Ge3Sn3N8 in Pm by PET-OMat-S (machine-learned potential) (remark: without LO-TO splitting) => top optical phonon 828 cm⁻¹
InGaO3 II, +3% [0001] uniaxial strain by PBEsol (remark: without LO-TO splitting) => top optical phonon 611 cm⁻¹
RbSnBr3 in Pm-3m by r2SCAN (remark: without LO-TO splitting) => top optical phonon 44 cm⁻¹
monoclinic NaCdBO3 in C2/c by SevenNet-l3i5+D3(BJ) (machine-learned potential) (remark: without LO-TO splitting) => top optical phonon 1195 cm⁻¹
cubic boron arsenide by PBEsol (remark: without LO-TO splitting) => top optical phonon 693 cm⁻¹ [measured: highest zone-centre phonon 698 cm⁻¹ (zinc blende, single crystal, 294 K, Raman spectroscopy)]
orthorhombic ordered W0.5Mo0.5 in Cmmm, under biaxial strain of +1.6% in the (100) plane by EAM (force field) (remark: without LO-TO splitting) => top optical phonon 254 cm⁻¹
B2 ruthenium monosilicide by PBE (remark: without LO-TO splitting) => top optical phonon 222 cm⁻¹
In2BSb3 in P-3m1 by PBEsol (remark: without LO-TO splitting) => top optical phonon 338 cm⁻¹
orthorhombic TiSiO4 (titanium orthosilicate) in Cmmm, -1.5% [100] uniaxial strain by PBE (remark: without LO-TO splitting) => top optical phonon 838 cm⁻¹
Ga4As in P-43m by LDA (remark: without LO-TO splitting) => top optical phonon 264 cm⁻¹
tetragonal TaGe2 (tantalum digermanide) in I4/mmm, +2% [100] uniaxial strain by PET-OMat-S (machine-learned potential) (remark: without LO-TO splitting) => top optical phonon 207 cm⁻¹
monoclinic ordered Sn0.5Ge0.5 in C2/m, under biaxial strain of +3% in the (010) plane by PBEsol (remark: without LO-TO splitting) => top optical phonon 166 cm⁻¹